DFT results

We ran rev-vdW-DF2 on GePdS$_{3}$ (Cmc2$_{1}$, No. 36) and found that its atomic volume is 21.5 A^3/atom.

When hexagonal H$_{3}$HoO$_{3}$ is calculated with PET-OMat-S (machine-learned potential), the atomic volume is 8.7 A^3/atom. Experiment gives it a volume of 8.63 Å³/atom (diffraction).